DFT (r2SCAN) gives ordered Hf<sub>0.5</sub>Zr<sub>0.5</sub> in P-6m2, no. 187 (-4.5% (0001) biaxial strain, out-of-plane dimension fixed) (remark: without LO-TO splitting) a highest-frequency Γ mode without LO–TO splitting of 154 cm-1.
PET-OMAD-S (machine-learned potential) predicts that NaYBi<sub>6</sub> in P4/mmm, no. 123 has a polycrystalline shear modulus in the Voigt-Reuss-Hill approximation of 13.64 GPa, an aggregate Young's modulus Y (VRH) of 37.56 GPa, an elastic stiffness constant C<sub>11</sub> of 60.99 GPa, an elastic stiffness constant C<sub>12</sub> of 44.36 GPa, an elastic stiffness constant C<sub>13</sub> of 46.43 GPa and an elastic stiffness constant C<sub>33</sub> of 62.42 GPa.
DFT (r2SCAN) predicts that NbAg in Pmma, no. 51 (in the MoAg lattice) has a mean nearest-neighbour distance of 2.683 Å and an average of the 12 shortest interatomic distances from the Nb site of 2.856 Å.
DFT (LDA) predicts that LaScAl<sub>2</sub>O<sub>6</sub> in P4/mmm, no. 123 (under 20 GPa pressure) has a calculated band gap E<sub>g</sub> of 2.0 eV.
PBE+U gives PbTi<sub>2</sub>VO<sub>7</sub> in P2<sub>1</sub>/m, no. 11 a maximum local spin moment of 1.050 μ_B.
rVV10 gives Sr<sub>2</sub>PbSnO<sub>6</sub> in Fm-3m, no. 225 (in the Sr<sub>2</sub>TiSnO<sub>6</sub> lattice) (remark: doubtful) a direction-averaged hole mass m<sub>h</sub> (harmonic mean) of 0.527 m_e.
PBE+D4 gives indium monotelluride (InTe) in P-6m2, no. 187 (-0.75% isotropic strain within the (0001) plane) (remark: without LO-TO splitting) a highest-frequency Γ mode without LO–TO splitting of 209 cm-1.
DFT (PBE) predicts that Ru<sub>2</sub>Co in P6<sub>3</sub>/mmc, no. 194 (remark: doubtful) has a net spin moment of 0.3 μB/atom.
PBEsol+D3(BJ) predicts that ordered GaTe<sub>0.5</sub>Se<sub>0.5</sub> in P-6m2, no. 187 ([1-100] axis strained by +1.6%, remaining dimensions unchanged) (remark: doubtful: the gap is so narrow that the bands may be crossed or inverted) has a calculated band gap E<sub>g</sub> of 0.1 eV. In the lab, GaTe0.5Se0.5 (alloy, monoclinic, C2/m) shows a band gap of 1.8 eV (nanostructure, photoluminescence).
PET-OMat-S (machine-learned potential) gives FeNi<sub>5</sub> in P-3m1, no. 164 an elastic stiffness constant C<sub>44</sub> of 78.80 GPa.
GFN1-xTB (tight binding) predicts that ordered InP<sub>0.75</sub>As<sub>0.25</sub> in Cm, no. 8 (remark: without LO-TO splitting) has a highest-frequency Γ mode without LO–TO splitting of 341 cm-1.
MACE-MPA-0 (machine-learned potential) predicts that SrCaVO<sub>4</sub> in I4mm, no. 107 has an elastic stiffness constant C<sub>44</sub> of 58.91 GPa.
EAM (force field) gives WMo5 in P2/m (-1.5% uniaxial strain along [100]) a V/N of 16 Å3/atom.
DFT (PBE) predicts that Hf<sub>3</sub>ZrTa<sub>2</sub>N<sub>6</sub> in C2, no. 5 (uniaxially strained by -1.2% along [001]) has a D(E) averaged from about 0.4 eV below to about 0.4 eV above E<sub>F</sub> of 0.336 states/eV per atom, a strain energy per atom of 2.026 meV/atom and a uniaxial stress σ (positive in tension) of -4.761 GPa.
DFT (PBE) gives CoNiSn<sub>4</sub> in P4/mmm, no. 123 a D(E) averaged from about 0.2 eV below to about 0.2 eV above E<sub>F</sub> of 0.378 states/eV per atom.
DFT (PBE) gives MnFeTe<sub>2</sub> in P-3m1, no. 164 (+1% (0001) biaxial strain, out-of-plane dimension fixed) a net spin moment of 1.2 μB/atom.
PBE+U predicts that TlCoTiF<sub>7</sub> in Cmcm, no. 63 has a V/N of 14 Å3/atom.
DFT (PBE) gives CdHg<sub>2</sub>Te<sub>3</sub> in P3m1, no. 156 a V/N of 36 Å3/atom.
DFT (PBEsol) predicts that ZrSnS4 in Pc has a ΔE<sub>f</sub> of -0.9 eV/atom.
WC predicts that ordered InCl<sub>0.5</sub>I<sub>0.5</sub> in Amm2, no. 38 has a m<sub>e</sub>* of 0.26 m_e.
PBE+D3(BJ) predicts that BiSbTe<sub>3</sub> in P2<sub>1</sub>/m, no. 11 (+1% isotropic strain within the (001) plane) (remark: doubtful: the gap is so narrow that the bands may be crossed or inverted) has a calculated direct gap E<sub>g</sub>,dir of 0.100 eV.
MACE-MPA-0+D3(BJ) (machine-learned potential) gives platinum(IV) sulfide (PtS<sub>2</sub>) in P-3m1, no. 164 (uniaxially strained by -1.5% along [11-20]) (remark: doubtful: it relaxed to a cell whose proportions differ from the given one's by over 8%) a V/N of 18 Å3/atom. As measured, unstrained PtS2 (P-3m1) has a volume of 18.26 Å³/atom (diffraction).
DFT (PBEsol) predicts that In<sub>2</sub>GeSiO<sub>7</sub> in Cm, no. 8 (-3% isotropic strain within the (001) plane) has a distance from In to its farthest first-shell neighbor of 2.313 Å and an ε<sub>⊥</sub> (normal to the (001) plane) of 3.182 %.
DFT (PBEsol) predicts that K<sub>4</sub>Ag<sub>2</sub>AsBi in Amm2, no. 38 has a ΔE<sub>f</sub> of -0.3 eV/atom.